Computed values

IrZnGe2 [Cmcm], 193Ir Mössbauer spectrum | r2SCAN | iridium quadrupole splitting Δ 1.58 mm/s | V_zz at the Ir nucleus 9.29 ×10²¹ V/m² | quadrupole asymmetry parameter for iridium 0.80
thorium nitride iodide [P4/nmm], point defect Mn_Th, at the allowed chemical potentials that minimize its formation energy | r2SCAN+rVV10 with HSE06 band edges (remark: further charges may be stable) | ΔH_f (E_F = E_VBM + E_g/2) 1.26 eV
CrMnFeGe [I-4m2] | r2SCAN | mean Bader effective charge Q_B of Cr 0.52 e | mean Bader effective charge Q_B of Mn 0.34 e | mean Bader effective charge Q_B of Fe 0.00 e | mean Bader effective charge Q_B of Ge -0.86 e
orthorhombic strontium bismuth tantalate [Cmc21], vanadium-for-Ta substitution, at the allowed chemical potentials that minimize its formation energy | r2SCAN with HSE06 band edges (remark: further charges may be stable) | ΔH_f (E_F = E_VBM + E_g/2) 0.91 eV
RhIrCu [P63mc] | r2SCAN | V_zz at the Ir nucleus 6.55 ×10²¹ V/m² | quadrupole asymmetry parameter for iridium 0.00 | magnitude of C_Q(Ir) 129 MHz | highest NQR transition frequency for Ir 64.6 MHz
BaAg2SiSe3S [P1] | r2SCAN+rVV10 | root mean square displacement (RMSD) of Si along the crystallographic a axis at 298 K 0.099 Å | r.m.s. amplitude of vibration of silicon parallel to the b axis at 298 K 0.102 Å | Si c-axis RMS displacement at 298 K 0.101 Å | root mean square displacement (RMSD) of Se along the crystallographic a axis at 298 K 0.118 Å | r.m.s. amplitude of vibration of selenium parallel to the b axis at 298 K 0.114 Å | Se c-axis RMS displacement at 298 K 0.115 Å
IrSb3 [Im-3], on the r2SCAN structure | G0W0 from r2SCAN | calculated E_g (direct) 0.51 eV
α-cristobalite silica [P41212] | r2SCAN | average linear thermal expansion coefficient at 300 K 10.1 ×10⁻⁶ K⁻¹ | fully quasi-harmonic thermal expansion coefficient at 300 K 10.1 ×10⁻⁶ K⁻¹ | thermodynamic Gruneisen parameter (300 K) 0.26 | (∂P/∂T)_V at 300 K 0.44 MPa/K | relative volume increase due to zero-point motion 1.27 % of volume | 300 K volume 14.58 Å³/atom [measured: linear thermal expansion coefficient = 12.5 10⁻⁶/K (α-cristobalite, 293 to 373 K), volume = 14.11 Å³/atom (10 K, diffraction); SiO2 (quartz, P3121): Grüneisen parameter = 0.667]
CsHg(CO3)2 [C2/c] | r2SCAN | total magnetic moment per atom 0.00 Bohr magnetons per atom
Ni(VO)2(PO4)2·4H2O [I4/m], at 300 K | r2SCAN+U | 100 × τ_4ph⁻¹/τ_total⁻¹ for heat-carrying modes 10 | coherence contribution to lattice thermal conductivity in percent 8
Pd8Pt2Bi [C2/m] | r2SCAN | V_zz at the Pt nucleus -6.36 ×10²¹ V/m² | quadrupole asymmetry parameter for platinum 0.19
La2MnIr4Ga3 [P-4m2] | r2SCAN | V_zz at the La nucleus 0.32 ×10²¹ V/m²
orthorhombic MgB4 (100) covered by orthorhombic GeSe (100) | r2SCAN+rVV10 | interface dipole 0.54 eV
SrCaZn [P4/nmm] | r2SCAN | resistivity–mean free path product along the worst axis 44.9 ×10⁻¹⁶ Ω m²
CZTS [I-42m], point defect Sb_Sn | HSE06 | charge-state transition level (+/0) referenced to the VBM 0.57 eV | charge-state transition level (+/0) under the CBM 0.59 eV | charge-state transition level (0/-) referenced to the VBM 1.11 eV | charge-state transition level (0/-) under the CBM 0.05 eV
OsHCl6 [P-1] | r2SCAN + SOC | magneto-crystalline anisotropy energy density K_MCA 0.23 MJ/m³ | E_MAE 0.26 meV per magnetic atom